Computed values

formula  space group  system  functional  remark  result  experiment
Ir₅Ta  Cmmm  -0.75% (001) biaxial strain  PBEsol  -  calculated band gap 0.0 eV  -
CF₂Sc₂  P3̄m1  -  HSE06  -  m_e* 0.65 m₀  -
Br₂Cl₄InTl  P1  -  B1WC  -  calculated band gap 3.2 eV  -
thortveitite-type In₂O₇Si₂  -  -  optB86b-vdW  -  atomic volume 12 Å³ per atom  volume 11.89 Å³/atom (300 K, diffraction)
Fe2Se3  R-3c  -  r²SCAN  -  atomic volume 16 Å³ per atom  -
Cd2Hg2SSe3  P3m1  -  PBEsol  -  G_VRH 14.62 GPa; VRH-averaged elastic modulus E 40.19 GPa; elastic stiffness coefficient c11 73.65 GPa; elastic stiffness coefficient c12 46.22 GPa; elastic stiffness coefficient c13 38.92 GPa; elastic stiffness coefficient c33 84.47 GPa  -
LaBiGa2O6  R3  -  r2SCAN+D3(BJ)-ATM  without LO-TO splitting  highest-frequency Γ mode without LO–TO splitting 715 cm-1  -
In₃SbSe₂  Immm  at p = 0.5 GPa  r²SCAN  -  cell parameter a 4.174 Å; b 5.921 Å; c 12.59 Å; volumetric mass density 6.661 g cm⁻³; average nearest-neighbor distance ⟨d_NN⟩ 2.892 Å  -
β-cristobalite SiO2  I-42d  -2% uniaxial strain along [110]  mBEEF  -  strain energy E_s 1.376 meV per atom; uniaxial stress (tension positive) -0.997 GPa  -
Mg₃Mn₃Se₄Te₂  P3m1  -  LDA  not the ground state; doubtful: the gap is so narrow that the bands may be inverted  m_e* 0.09 m₀  -
CdMg₄O₅  C2/m  at the lattice parameters of Mg₄ZnO₅  AM05  -  calculated min. direct gap 3.708 eV  -
Li2BaSrSb2  P-4m2  -  r²SCAN  -  volumetric mass density 3.680 g cm⁻³; average nearest-neighbor distance ⟨d_NN⟩ 3.265 Å; cell parameter a 5.359 Å; c 7.579 Å; Li-site bond length averaged over the 4 nearest neighbours 3.283 Å  -
Ba2MgCdZn2Se6  C2/m  -  SCAN  -  calculated band gap 2.4 eV  -
CNNb₂Ru₂  Pm  at the lattice parameters of Mo₂Ru₂CN  r²SCAN  -  average nearest-neighbor distance ⟨d_NN⟩ 2.067 Å; Nb-site bond length averaged over the 3 nearest neighbours 2.141 Å  -
Heusler Co₂ScSn  -  -  HISS  doubtful  atomic volume 16 Å³ per atom  volume 14.81 Å³/atom (diffraction)
CGe₃PbSi₃  Amm2  +2.25% biaxial strain in (010), no Poisson relaxation  PBEsol  -  calculated band gap 0.0 eV  -